Simulation summary

Task: estimate the PET-MAD-S 1.6 (machine-learned potential) result for GeNi4Si [Pmn2_1].
Answer: atomic volume 11.1 Å3/atom

Q: What does DFT-PBE give for AlInN2 [R-3m] (+1.5% uniaxial strain along [0001])?
A: The strain energy is 3.125 meV/atom and the applied uniaxial stress (σ > 0 for tension) is 6.161 GPa.

Task: estimate the DFT-PBE result for RuIn3 [P42/mnm] (-3% uniaxial strain along [110]).
Answer: strain energy 8.584 meV/atom and applied uniaxial stress (σ > 0 for tension) -3.995 GPa

Task: estimate the PET-MAD-S 1.6 (machine-learned potential) result for Cd2SSe3Sn2 [R3m] (biaxial ε∥ = -1%, (10-10) plane).
Answer: strain energy 1.203 meV/atom and mean in-plane stress σ∥ (positive = tensile) -0.856 GPa

Task: estimate the DFT (r2SCAN) result for cubic calcium zirconium trioxide [Pm-3m] (at 3 GPa) (remark: doubtful).
Answer: reciprocal of the direction-averaged inverse hole effective mass 1.274 m_0

Q: What does DFT-PBE give for Hf3SnO8 (hafnium tin oxide) [Amm2]?
A: The density is 9.417 g/cm³, the avg. NN distance rNN is 2.059 angstrom, the lattice parameter a is 3.587 angstrom, the length of lattice vector b is 7.246 angstrom, the c-axis lattice parameter is 10.61 angstrom and the mean distance between the tin site and the 4 closest atoms is 2.065 angstrom.

Task: estimate the DFT-PBE result for ScIn2GaO6 (scandium indium gallium oxide) [R3] (biaxial ε∥ = +2.4%, (0001) plane).
Answer: strain energy 13.17 meV/atom and mean in-plane stress σ∥ (positive = tensile) 7.521 GPa

Q: What does MACE-MPA-0 (machine-learned potential) give for GeTiO3 [Amm2]?
A: The ΔEf is -2.30 eV per atom.

Q: What does hybrid DFT (HSE06) give for a two-dimensional (2D) nanosheet of germanium(II) iodide (GeI2)?
A: The conduction band minimum below the vacuum level is 3.43 eV.

Task: estimate the GFN1-xTB (tight binding) result for rock-salt titanium(III) nitride [Fm-3m] (biaxial ε∥ = +3%, (110) plane).
Answer: atomic volume 9.5 Å3/atom
Experimentally, unstrained TiN (Fm-3m) has a volume of 9.51 Å³/atom (diffraction).

Q: What does DFT-PBEsol give for Al2BrP [P4/mmm]?
A: The ΔEf is 0.07 eV per atom.

Q: What does DFT-PBE give for BaAu4Sb2 (barium gold antimonide) [R-3m] (same cell size and shape as BaAu4As2)?
A: The density of electronic states g(E) within roughly 0.2 eV on either side of the Fermi level is 0.272 states/eV per atom.

Q: What does PET-OMAD-S (machine-learned potential) give for CdZn2Se3 (cadmium zinc selenide) [P3m1]?
A: The shear modulus (VRH average) is 22.35 GPa, the VRH Young's modulus is 59.29 GPa, the c11 is 90.02 GPa, the c12 is 40.12 GPa, the c13 is 36.81 GPa and the c33 is 105.1 GPa.

Q: What does PBE+rVV10L give for Re2SSe3 [P3m1]?
A: The density of electronic states g(E) within roughly 0.2 eV on either side of the Fermi level is 0.717 states/eV per atom.

Q: What does GLLB-SC give for vacancy-ordered double perovskite cesium chlorostannate (+2% (001) biaxial strain, out-of-plane dimension fixed)?
A: The computed smallest valence-to-conduction band gap at the same k-point is 5.092 eV.
Experimentally, unstrained Cs2SnCl6 (vacancy-ordered double perovskite, Fm-3m) has a band gap of 3.9 eV.

Q: What does RPBE give for the Bi-Pd compound BiPd [P6_3/mmc]?
A: The computed band gap is 0.00 eV.
As measured, BiPd (orthorhombic, Cmc21) has a band gap of 0 eV (a metal, no gap).

Q: What does r2SCAN+rVV10 give for SnMoS4 (tin molybdenum sulfide) [Cm]?
A: The density of electronic states g(E) within roughly 0.2 eV on either side of the Fermi level is 0.291 states/eV per atom.

Q: What does DFT-PBEsol give for MgZn3O4 (magnesium zinc oxide) [Amm2] ([010] axis strained uniaxially by -3.6%) (remark: doubtful)?
A: The average electronic part of the relative permittivity is 4.556 and the directionally averaged long-wavelength refractive index is 2.135.

Task: estimate the DFT (r2SCAN) result for PdPt2Co3O6 (palladium platinum cobalt oxide) [C2/m] (at 4 GPa).
Answer: maximum first-shell bond length around cobalt 1.891 angstrom and relative volume change -1.563 %

Task: estimate the DFT (r2SCAN) result for InAl2Sb3 (indium aluminum antimonide) [P1].
Answer: reciprocal of the direction-averaged inverse hole effective mass 0.154 m_0

Task: estimate the DFT (r2SCAN) result for Cs4CdPb3Br12 (cesium cadmium lead bromide) [Im-3m] (+2.4% (001) biaxial strain, out-of-plane dimension fixed).
Answer: computed smallest valence-to-conduction band gap at the same k-point 2.868 eV

Q: What does PBE+D3(BJ) give for As5Ga5InP [Cm] (biaxial ε∥ = +1.5%, (010) plane) (remark: doubtful: the gap is so narrow that the bands may be crossed or inverted)?
A: The computed smallest valence-to-conduction band gap at the same k-point is 0.053 eV.

Task: estimate the HSE06@PBE result for Ag6Al5InO12 (silver aluminum indium oxide) [P-31m].
Answer: computed band gap 2.63 eV

Q: What does WC give for WMoC (tungsten molybdenum carbide) [P3m1] ([1-100] axis strained uniaxially by -1.5%)?
A: The atomic volume is 12.3 Å3/atom.